* SrPdSb (#187), ε_[1-100] = +2%, uniaxial: rev-vdW-DF2 (remark: without LO-TO splitting) highest-frequency Γ mode without LO–TO splitting 182 1/cm
* ordered In0.25Ga0.25Al0.5P (#111), ε_[001] = +2.4%, uniaxial: PBEsol (remark: without LO-TO splitting) highest-frequency Γ mode without LO–TO splitting 418 1/cm
* SrNiGaGe2 (#107): PBEsol (remark: without LO-TO splitting) highest-frequency Γ mode without LO–TO splitting 245 1/cm
* 3R-MoS2, ε_[1-100] = -1%, uniaxial: PET-MAD-S 1.6+D3(BJ) (machine-learned potential) (remark: without LO-TO splitting) highest-frequency Γ mode without LO–TO splitting 441 1/cm [lab value: unstrained MoS2 (P63/mmc): highest zone-centre phonon 470 cm⁻¹ (300 K, infrared reflectivity)]
* V2Fe (#164): MACE-MPA-0 (machine-learned potential) (remark: without LO-TO splitting) highest-frequency Γ mode without LO–TO splitting 275 1/cm
* Ti2TaIn (#123): PBEsol (remark: without LO-TO splitting) highest-frequency Γ mode without LO–TO splitting 254 1/cm
* Y6AlGaN2 (Fm-3m): PBEsol (remark: without LO-TO splitting) highest-frequency Γ mode without LO–TO splitting 445 1/cm
* Sr4Te3 (#166), ε_[11-20] = -1%, uniaxial: r2SCAN (remark: without LO-TO splitting) highest-frequency Γ mode without LO–TO splitting 152 1/cm
* MgCuAl (#189): PET-OMat-S (machine-learned potential) (remark: without LO-TO splitting) highest-frequency Γ mode without LO–TO splitting 330 1/cm
* Mo3Ni2 (#12), lattice fixed to that of Fe3Ni2: PET-OMat-S (machine-learned potential) (remark: without LO-TO splitting) highest-frequency Γ mode without LO–TO splitting 384 1/cm
* C15 TaV2 (Fd-3m), -3% uniaxial strain along [110]: HSE06 (remark: without LO-TO splitting) highest-frequency Γ mode without LO–TO splitting 335 1/cm
* Ba4SrTe5 (R-3m), +2.4% uniaxial strain along [0001]: HSE06 (remark: without LO-TO splitting) highest-frequency Γ mode without LO–TO splitting 145 1/cm
* Na2PbSb2 (Ibam): HSE06 (remark: without LO-TO splitting) highest-frequency Γ mode without LO–TO splitting 192 1/cm
* ordered Si0.5Sn0.25Ge0.25 (#9), ε_[001] = +2%, uniaxial: GFN1-xTB (tight binding) (remark: without LO-TO splitting) highest-frequency Γ mode without LO–TO splitting 464 1/cm
* Rb3KI4 (Cmmm), -1% biaxial strain in the (001) plane: PBEsol (remark: without LO-TO splitting) highest-frequency Γ mode without LO–TO splitting 104 1/cm
* CsRb2VO4 (#121), under 2.5 GPa pressure: PBEsol (remark: without LO-TO splitting) highest-frequency Γ mode without LO–TO splitting 826 1/cm
* CaCdAsH (#186), uniaxial strain ∥ [11-20]: +1.5%, transverse dimensions constant: r2SCAN+D3(BJ) (remark: without LO-TO splitting) highest-frequency Γ mode without LO–TO splitting 1371 1/cm
* Li2AgAuZrS4 (#23): r2SCAN (remark: without LO-TO splitting) highest-frequency Γ mode without LO–TO splitting 384 1/cm
* KCuC2 (#123): PBEsol (remark: without LO-TO splitting) highest-frequency Γ mode without LO–TO splitting 1962 1/cm [lab value: KCuC2 (P42/mmc): highest zone-centre phonon 1959 cm⁻¹ (powder, Raman)]
* ZrRhPt (P63/mmc): PET-MAD-S 1.6 (machine-learned potential) (remark: without LO-TO splitting) highest-frequency Γ mode without LO–TO splitting 187 1/cm
* Ag2GeS3 (Cmc21): PBEsol (remark: without LO-TO splitting) highest-frequency Γ mode without LO–TO splitting 402 1/cm
* GeBi2Te4 (#166), ε_[1-100] = -2.4%, uniaxial: r2SCAN+rVV10 (remark: without LO-TO splitting) highest-frequency Γ mode without LO–TO splitting 156 1/cm [lab value: unstrained GeBi2Te4 (R-3m): highest zone-centre phonon 152 cm⁻¹ (single crystal, 300 K, Raman scattering)]
* FeSi2 (Fm-3m), +1% biaxial strain in the (111) plane, other dimensions held: HSEsol (remark: without LO-TO splitting) highest-frequency Γ mode without LO–TO splitting 323 1/cm
* ordered BiSeBr0.75Cl0.25 (#8): PET-MAD-S 1.6+D3(BJ) (machine-learned potential) (remark: without LO-TO splitting) highest-frequency Γ mode without LO–TO splitting 198 1/cm
* C54 TiGe2 (#70), (001) biaxial strain, ε = -1%: LDA (remark: without LO-TO splitting) highest-frequency Γ mode without LO–TO splitting 322 1/cm
* ScRhTe (F-43m), +2.25% biaxial strain in the (001) plane, other dimensions held: PET-MAD-S 1.6+D3(BJ) (machine-learned potential) (remark: without LO-TO splitting) highest-frequency Γ mode without LO–TO splitting 215 1/cm
* HfGaS (#129): PET-OMAD-S (machine-learned potential) (remark: without LO-TO splitting) highest-frequency Γ mode without LO–TO splitting 300 1/cm
* Cu3AsS4 (#215): HSE12 (remark: without LO-TO splitting) highest-frequency Γ mode without LO–TO splitting 369 1/cm
* LaScSe2 (#160): PBEsol (remark: without LO-TO splitting) highest-frequency Γ mode without LO–TO splitting 242 1/cm
* ordered Hf0.5Ti0.5SeTe (#156): rVV10 (remark: without LO-TO splitting) highest-frequency Γ mode without LO–TO splitting 264 1/cm
* SrNb2O6 (#12): PBEsol (remark: without LO-TO splitting) highest-frequency Γ mode without LO–TO splitting 843 1/cm
* two-layer pseudowollastonite (CaSiO3) (C2/c), +2.4% uniaxial strain along [001], other dimensions held: r2SCAN (remark: without LO-TO splitting) highest-frequency Γ mode without LO–TO splitting 1152 1/cm